Calculated properties

calcium bismuth phosphide Ca3BiP (space group P2_1/m) by r2SCAN+rVV10 => ΔEf -1.15 eV/atom
Sc3Mg2Co (space group Cmmm) by r2SCAN meta-GGA => dNN(Sc–Co) 2.50 Å, shortest Mg–Mg distance 2.99 Å
thallium mercury zinc chloride Tl2HgZnCl6 (space group C2/m) by r2SCAN+rVV10 => electron effective mass along the b axis 0.59 m_e, electron effective mass in a direction tilted 8 degrees from the perpendicular to the ab plane 0.64 m_e, effective electron mass at 8° to the a direction 1.0 m_e
strontium palladium phosphide SrPd3P (space group Cm) by r2SCAN meta-GGA => mean Bader charge on strontium atoms 1.44 e, mean Bader charge on palladium atoms -0.39 e, mean Bader charge on phosphorus atoms -0.27 e
Pt8Zn2As (space group P4/mmm) by r2SCAN meta-GGA => DOS at EF with SOC 0.75 per eV per atom
intermetallic Pd8Ga (space group I4/mmm) by r2SCAN meta-GGA => CIE L* 84, color coordinate a* 0.00, CIELAB b* 3, CIELAB chroma C* 3
LaRhF6 (space group Fm-3m) by r2SCAN with spin–orbit coupling => hole-band spin splitting 0.00 meV, coefficient α of the SOC-induced valence-band spin splitting 0.00 eV Å, conduction-band spin splitting Δc 0.00 meV, coefficient α of the linear-in-k spin splitting in the conduction band 0.00 eV Å
chromium carbide Cr2C (space group Pnma) by r2SCAN meta-GGA => mean Bader charge on chromium atoms 0.80 e, mean Bader charge on carbon atoms -1.61 e
BiLa6Sb2Se3 (space group C2/m) by r2SCAN+rVV10 => ρλ along the worst axis 27.7 ×10⁻¹⁶ Ω m²
Sr2NiIrGe2 (space group Ibam) by r2SCAN+rVV10 (remark: metallic, and in good metals electrons carry most of the heat) => B/G ratio 1.26, longitudinal sound velocity 3.26 km s⁻¹, transverse speed of sound 2.02 km s⁻¹, Debye velocity 2.23 km s⁻¹, θ_Debye 230 K, amorphous limit of the lattice thermal conductivity 0.49 W m-1 K-1
V3O7 (space group I4/mmm) by r2SCAN+U => spin polarization of the current 100 %
lead cadmium indium chloride PbCdIn2Cl6 (space group P4mm) by r2SCAN+rVV10 => mean Bader charge on lead atoms 1.34 e, mean Bader charge on cadmium atoms 1.22 e, mean Bader charge on indium atoms 0.82 e, mean Bader charge on chlorine atoms -0.70 e
ordered W0.5Mo0.5S2 (space group Cmm2) by HSE06 hybrid DFT => calculated VBM–CBM gap 1.53 eV; vs lab value: W0.5Mo0.5S2 (alloy, P63/mmc): band gap = 1.4 eV (photoluminescence at ambient conditions)
intermetallic Ta3V2W3 (space group Immm) by r2SCAN meta-GGA => DOS at EF 0.79 per eV per atom
palladium silver antimonide Pd8AgSb2 (space group Immm) by r2SCAN meta-GGA => dNN(Pd–Sb) 2.68 Å, dNN(Pd–Ag) 2.76 Å
francium thallium aluminum hydride Fr2TlAlH6 (space group Fm-3m) by HSE06 hybrid DFT => calculated smallest direct gap 2.74 eV, calculated band gap with SOC 1.63 eV, calculated direct band gap with SOC 2.13 eV
intermetallic Ca2ScNi9 (space group R-3m) by r2SCAN meta-GGA => ρλ along the worst axis 19.0 ×10⁻¹⁶ Ω m², spin polarization of the current 8 %
La3NbN4 (space group Pmn21) by r2SCAN meta-GGA => mean Bader charge on lanthanum atoms 1.57 e, mean Bader charge on niobium atoms 2.21 e, mean Bader charge on nitrogen atoms -1.73 e
intermetallic BaAg8In4 (space group I4/mmm) by r2SCAN meta-GGA => DOS at EF 0.34 per eV per atom
AsF8K2 (space group C2/m) by r2SCAN meta-GGA => 3p-projected electron count per K site in the occupied bands 6.0, barycentre of the filled part of the K 3p band referenced to the valence band edge Ev -9.74 eV, 4s-projected electron count per As site in the occupied bands 0.6, barycentre of the filled part of the As 4s band referenced to the valence band edge Ev -9.74 eV, 4p-projected electron count per As site in the occupied bands 0.9, barycentre of the filled part of the As 4p band referenced to the valence band edge Ev -5.95 eV
Ru6CuP4 (space group P-6m2) by r2SCAN meta-GGA => Fermi-level DOS projected onto Ru 4d orbitals (per eV per Ru atom) 0.55, Fermi-level DOS projected onto Cu 3d orbitals (per eV per Cu atom) 0.10, Fermi-level DOS projected onto P 3p orbitals (per eV per P atom) 0.077
intermetallic TiV2Rh (space group F-43m) by r2SCAN meta-GGA => shear modulus G 76.9 GPa, Young's modulus (Y) 199 GPa, Poisson's ratio (μ) 0.30, density ρ 7.41 g/cm3, bulk modulus 164 GPa, AU 0.23
MgZrPdCu (space group F-43m) by r2SCAN meta-GGA => 4d-projected electron count per Zr site in the occupied bands 3.3, EF-referenced center of mass of the occupied Zr 4d partial DOS -2.23 eV, 4d-projected electron count per Pd site in the occupied bands 9.3, EF-referenced center of mass of the occupied Pd 4d partial DOS -3.63 eV, 3d-projected electron count per Cu site in the occupied bands 9.7, EF-referenced center of mass of the occupied Cu 3d partial DOS -3.19 eV
zirconium nickel phosphide Zr5Ni4P4 (space group I4/m) by r2SCAN meta-GGA => Fermi-level DOS projected onto Zr 4d orbitals (per eV per Zr atom) 0.78, Fermi-level DOS projected onto Ni 3d orbitals (per eV per Ni atom) 0.79, Fermi-level DOS projected onto P 3p orbitals (per eV per P atom) 0.19